DFT results

Calculations on TaTe2 (space group Fmm2) with r²SCAN+D3(BJ)-ATM yield an atomic volume of 28 Å³ per atom. When TaTe2 (C2/m) is measured, the volume is 26.32 Å³/atom (diffraction).
Calculations on trigonal Mo2WSe4Te2 (space group P3m1) (+1.2% axial strain in the [11-20] direction) with r²SCAN+D3(BJ) yield an atomic volume of 23 Å³ per atom.
With GGA-PBEsol, we obtain for VTi2Si3C6 (space group P3m1) (+2% uniaxial strain along [11-20]) an atomic volume of 11 Å³ per atom.
Calculations on rhombohedral Co2PtGe4 (space group R-3m) with HSE06 hybrid DFT yield an atomic volume of 15 Å³ per atom.
With PET-OMat-S (machine-learned potential), we obtain for rhombohedral BiCo3O8 (space group R-3m) (under 20 GPa) an atomic volume of 10 Å³ per atom.
Calculations on CuAsN2 (space group C2) with PET-MAD-S 1.6 (machine-learned potential) yield an atomic volume of 11 Å³ per atom.
Calculations on hexagonal SnZnCa (space group P6_3/mmc) with HSE06 hybrid DFT yield an atomic volume of 25 Å³ per atom. In experiments on SnZnCa (P63mc), the volume is 23.86 Å³/atom (diffraction).
With rev-vdW-DF2, we obtain for cubic InAuTi6 (space group Pm-3) (under 1.5 GPa) an atomic volume of 17 Å³ per atom.
With SCAN+rVV10, we obtain for hexagonal Al3Hg2IrHf3 (space group P-62m) (under 12 GPa) an atomic volume of 17 Å³ per atom.
Calculations on triclinic SnIn2S5 (space group P1) with GGA-PBEsol yield an atomic volume of 29 Å³ per atom.
Calculations on tetragonal Cu4Si (space group I4/m) (+1% axial strain in the [110] direction) with GGA-PBEsol yield an atomic volume of 11 Å³ per atom.
Calculations on C6H8Cl2N2Ni (space group P2/c) (at 3 GPa) with r²SCAN+rVV10 yield an atomic volume of 10 Å³ per atom.
With GGA-PBEsol, we obtain for trigonal Pd2HfO6 (space group P-31m) an atomic volume of 11 Å³ per atom.
With r2SCAN meta-GGA, we obtain for Ba2WAgO6 (space group C2/m) an atomic volume of 15 Å³ per atom.
Calculations on Heusler AlCu2Ti with r2SCAN meta-GGA yield an atomic volume of 13 Å³ per atom. When it is measured, the volume is 13.66 Å³/atom (diffraction).
With HSE06 hybrid DFT, we obtain for rhombohedral Zn2Hg2CdS5 (space group R3m) (under 2 GPa) an atomic volume of 23 Å³ per atom.
Calculations on PbMg2Zn2SeTe4 (space group Cm) with PET-OMat-S+D3(BJ) (machine-learned potential) yield an atomic volume of 30 Å³ per atom.
Calculations on Zr2HgAl (space group P4/mmm) with r2SCAN meta-GGA yield an atomic volume of 20 Å³ per atom.
With PET-OMat-S (machine-learned potential), we obtain for tetragonal Nb3Ta2 (space group I4/mmm) an atomic volume of 18 Å³ per atom.
Calculations on Fe2TeSeS2 (space group Pm) with rMS-RPBEl yield an atomic volume of 16 Å³ per atom.
Calculations on α-Pd3Nb with GGA-PBEsol yield an atomic volume of 15 Å³ per atom. When it is measured, the volume is 14.90 Å³/atom (diffraction).
Calculations on rhombohedral Ga4Zn5Cd (space group R-3m) with SevenNet-l3i5 (machine-learned potential) yield an atomic volume of 18 Å³ per atom.
Calculations on cubic PbPo (space group F-43m) with GGA-PBEsol yield an atomic volume of 49 Å³ per atom. When PbPo (Fm-3m) is measured, the volume is 35.77 Å³/atom (diffraction).
Calculations on monoclinic Zr4GeSSe9 (space group Cm) with rev-vdW-DF2 yield an atomic volume of 25 Å³ per atom.